{"compound": "Mg5Hg2Se3Te4", "space_group": "R3m", "method": "r2SCAN", "theoretical smallest direct gap [eV]": 0.862}
{"compound": "Nb4MoSi3C8", "space_group": "P3m1", "system": "biaxially strained by +1.6% in the (0001) plane", "method": "PBEsol", "remark": "doubtful: the average over energy may be far from the value at the Fermi level itself, and can even change the other way", "density of states within about 0.4 eV of the Fermi level [states/eV per atom]": 0.461}
{"compound": "Ti8AgPdZn2", "space_group": "I4/mmm", "system": "+0.5% [001] uniaxial strain", "method": "PBEsol", "theoretical band gap [eV]": 0.00}
{"compound": "LiTaOsSn", "space_group": "F-43m", "method": "PBEsol", "density [g/cm³]": 13.25, "mean distance to the nearest neighbour [Å]": 2.724, "lattice constant a [Å]": 6.292, "mean distance from the Ta site to its 8 nearest neighbours [Å]": 2.724}
{"compound": "Ge2SnO4", "space_group": "C2/m", "method": "OFR2", "electron effective mass [electron masses]": 0.46}
{"compound": "Ga2ScAl3N4P2", "space_group": "Cm", "method": "N12", "formation energy [eV per atom]": -0.57}
{"compound": "Ti3Ir4", "space_group": "I4/mmm", "method": "PET-OMat-S (machine-learned potential)", "lowest optical phonon at the zone centre (negative if imaginary) [cm⁻¹]": 31.79}
{"compound": "InAl3NAs3", "space_group": "P3m1", "method": "r2SCAN", "remark": "doubtful: the cell is unstable against strain in DFT", "elastic constant C11 [GPa]": -23.36, "elastic constant C12 [GPa]": 204.1, "elastic constant C13 [GPa]": 48.38, "elastic constant C33 [GPa]": 174.4, "elastic constant C44 [GPa]": 28.65}
{"compound": "EuLaPd2As2", "space_group": "P-3m1", "method": "LDA", "density of states within about 0.2 eV of the Fermi level [states/eV per atom]": 1.621, "spin polarisation near the Fermi level [%]": 84.55, "largest spin moment on one atom [μB]": 6.581}
{"compound": "Al5As3Se3", "space_group": "Pmm2", "method": "mBJ", "remark": "doubtful", "electron effective mass [electron masses]": 0.38}
{"compound": "UPSe", "space_group": "P4/nmm", "system": "+2.4% uniaxial strain along [001]", "method": "r2SCAN", "volume [Å³ per atom]": 21.9, "experiment": "unstrained UPSe (P4/nmm): volume = 21.30 Å³/atom (diffraction)"}
{"compound": "HfMnAu6", "space_group": "C2/m", "system": "+3.6% [010] uniaxial strain", "method": "WC", "density of states within about 0.2 eV of the Fermi level [states/eV per atom]": 0.425, "spin polarisation near the Fermi level [%]": -11.82, "largest spin moment on one atom [μB]": 4.049}
{"compound": "double perovskite NaLa2TaO6", "system": "biaxially strained by +2.4% in the (100) plane", "method": "mTASK", "remark": "doubtful", "electron effective mass [electron masses]": 2.87}
{"compound": "TlLaIn2Cl6", "space_group": "R3", "method": "MACE-MPA-0 (machine-learned potential)", "elastic constant C11 [GPa]": 15.35, "elastic constant C12 [GPa]": 16.41, "elastic constant C13 [GPa]": 9.07, "elastic constant C33 [GPa]": 13.13, "elastic constant C44 [GPa]": 2.53}
{"compound": "K2AgAuS2", "space_group": "Ama2", "method": "PBEsol", "formation energy [eV per atom]": -0.65}
{"compound": "Sr3Si2O7", "space_group": "I4/mmm", "method": "r2SCAN", "electron effective mass [electron masses]": 0.43}